In experiments on bulk FeB4 (Pnnm), the band gap is 0 eV (a metal, no gap).
Task: estimate the DFT (r2SCAN) result for the (001) surface of FeB4 (Pnnm) (6.0 Å film) (remark: doubtful).
Answer: computed band gap 0.00 eV

Q: What does DFT (LDA) give for a neutral Si-on-Ge antisite in GeSi2 (P-3m1) (under +1% of biaxial strain in the (0001) plane ({111} on the underlying cubic axes), 24-atom cell, Si-rich)?
A: The formation enthalpy is 0.08 eV.

Task: estimate the DFT-PBEsol result for the V_Ni× defect in Co1 Ni1 Si4 (R-3m) (24-atom supercell, referenced to the pure elements).
Answer: formation enthalpy 2.84 eV

Task: estimate the DFT (LDA) result for the (110) surface of NbMoCr2N2 (P4mm) (6.4 Å film) (remark: doubtful: it includes the strain energy of another functional's geometry).
Answer: surface energy σ 2.59 J m-2

Q: What does DFT (r2SCAN) give for the (010) Lu1 O4 Ta1 surface (Pc) (5.0 Å slab)?
A: The computed band gap is 4.49 eV.

Task: estimate the hybrid DFT (HSE06) result for a sheet of GaGeTe (R-3m) (1 layer).
Answer: electron affinity χ 3.77 eV

Task: estimate the SCAN result for the (100) Se1 Si1 Zr1 surface (P4/nmm) (5.4 Å slab).
Answer: work function φ 4.50 eV

Q: What does DFT-PBEsol give for the Sb_Al× defect in Al1 Sb1 (I-4m2) (biaxially strained by +1.6% in the (001) plane, cell of 54 atoms)?
A: The avg. 1NN radial relaxation around the defect (+ outward, − inward) is 0.244 Å and the maximum host-atom displacement is 0.244 Å.

Task: estimate the DFT-PBE result for ordered Cs0.5K0.5Na4Ba (P3m1) (remark: doubtful: it includes the strain energy of another functional's geometry).
Answer: enthalpy of mixing ΔH_mix from the P-6m2 end members KNa4Ba and CsNa4Ba 0.228 meV per atom

Task: estimate the PBE+D3 result for an atomically thin sheet of ordered In0.5Ga0.5S (P-3m1) (number of layers: 3).
Answer: mh* (harmonic average over directions) 4.623 m_0

Q: What does PBE+D3(BJ) give for ordered TiS0.5Se1.5 (P3m1)?
A: The unit-cell parameter a is 3.446 Å and the lattice constant c is 11.59 Å.

Q: What does DFT-PBE give for the (001) surface of Ni3Ga4 (C2/m) (13.9 Å film)?
A: The surface energy σ is 1.07 J m-2.